{"compound": "Pb2OF2", "space_group": "Cmmm", "method": "DFT (PBE)", "calculated band-gap energy [eV]": 1.40}
{"compound": "moissanite-6H (SiC)", "method": "HSE06@PBE", "calculated band-gap energy [eV]": 2.93, "experimental value": "band gap 2.86 eV (α (mainly 6H), 298 K)"}
{"compound": "yttrium scandium indium nitride (Y2Sc4InN7)", "space_group": "R3m, #160", "method": "DFT (PBE)", "conduction-band effective mass [mₑ]": 0.32}
{"compound": "Co4GePb", "space_group": "P-6m2, #187", "method": "SevenNet-0 (machine-learned potential)", "formation energy per atom [eV atom⁻¹]": 0.25}
{"compound": "Zn3SO2", "space_group": "Cmc2_1, #36", "system": "(001) in-plane biaxial strain of +1%", "method": "DFT (PBE)", "maximum first-shell Zn–neighbour separation r_max [Å]": 2.034, "ε⊥ (normal to the (001) plane) [%]": -0.824}
{"compound": "ruthenium boride (RuB4)", "space_group": "Pnnm, #58", "system": "8 GPa", "method": "DFT (PBE)", "D(E) averaged from about 0.2 eV below to about 0.2 eV above EF [states/eV per atom]": 0.247}
{"compound": "NaH", "space_group": "Fm-3m", "system": "+2% biaxial strain in the (001) plane, other dimensions held", "method": "PBE+D3(BJ)", "remark": "doubtful; without LO-TO splitting", "maximum zone-center phonon frequency (no LO-TO splitting) [cm-1]": 625, "experimental value": "unstrained NaH (Fm-3m): highest zone-centre phonon 500.3 cm⁻¹ (powder, zone-centre TO phonon)"}
{"compound": "AgAlSeTe", "space_group": "Cc", "method": "DFT (PBE)", "volume per atom [A^3/atom]": 28.2}